DFT results

* Nb2Ni3RhAl6 (I4mm), under 10 GPa: r²SCAN volume 13 Å³/atom
* Hf2GaSb3 (P-4m2), at 1.5 GPa: HSE06 volume 22 Å³/atom
* Mg2SiGeO6 (R3): PBEsol volume 9 Å³/atom
* CuPt-ordered In2PAs: optB88-vdW volume 28 Å³/atom
* GaPV2O8 (C2/m): SevenNet-l3i5 (machine-learned potential) volume 11 Å³/atom
* Al3Sn (Pm-3m): LDA volume 18 Å³/atom
* LaCoPoO6 (P312): Hartree-Fock volume 14 Å³/atom
* BaMg2Sb2 (I4/mmm): r²SCAN volume 31 Å³/atom; vs lab value: BaMg2Sb2 (P-3m1): volume = 31.92 Å³/atom (diffraction)